DFT results

## LiZrRhSn (F-43m)
BEEF-vdW results
compression modulus: 122 GPa

## Bi2InTe3SeCl (#8)
rev-vdW-DF2 results
remark: doubtful: it includes the strain energy of another functional's geometry
enthalpy of mixing ΔH_mix from the C2/m end members Bi2InSe4Cl and Bi2InTe4Cl: 0.699 meV/atom

## ZrV2Mo3 (P2/m)
HSE results
calculated bandgap: 0.00 eV

## FeNi2Te4 (#12), +3% biaxial strain in the (001) plane, other dimensions held
r²SCAN results
near-Fermi-level density of states (DOS, window half-width ≈ 0.2 eV): 0.635 states/eV per atom
spin polarisation near the Fermi level: -26.40 %
largest on-site spin moment: 2.916 μB
elastic strain energy: -56.57 meV/atom
mean in-plane stress (negative in compression): -0.160 GPa

## Cu2SnS3 (Cc)
N12 results
lowest zone-center optical phonon frequency (negative if imaginary): 56.90 cm⁻¹

## ordered Ta0.5Nb0.5Ga (#6)
HSE results
V/N: 16.3 A^3/atom

## CsKPdI4 (Pmmm)
r²SCAN results
V/N: 47.3 A^3/atom

## Bi3S3O2 (#139), -3% uniaxial strain along [100]
HISS results
calculated bandgap: 0.71 eV

## BaSbAsBi (#8)
CAM-B3LYP results
V/N: 35.6 A^3/atom

## fluorite-type nickel disilicide, -0.75% biaxial strain in the (110) plane
GGA-PBEsol results
intrinsic resistivity at 300 K: 10.9 μΩ-cm
lab value: unstrained NiSi2 (Fm-3m): resistivity 50 μΩ cm (295 K)

## ordered SnSe0.25Te1.75 (#8)
rev-vdW-DF2 results
formation enthalpy: -0.08 eV per atom

## Ca2MgN6C6O6 (#148)
HSE results
remark: without LO-TO splitting
ω_max(Γ): 1614 cm⁻¹

## SrCo2Sn2 (#139)
GGA-PBEsol results
formation enthalpy: -0.21 eV per atom

## SrMnRuAs2 (#22)
SevenNet-0 (machine-learned potential) results
remark: not the ground state
VRH shear modulus G: 21.21 GPa
E_VRH: 56.80 GPa
frequency of the highest optical mode at Γ in the computed cell: 221.4 cm⁻¹
Voigt-Reuss-Hill Poisson ratio ν_VRH: 0.339
polycrystalline longitudinal sound velocity: 3.627 km/s
polycrystalline transverse sound velocity: 1.790 km/s

## RuPdZn2 (#123)
PET-OMAD-S (machine-learned potential) results
compression modulus: 177 GPa

## BaAuSi3 (I4mm)
AM05 results
V/N: 20.1 A^3/atom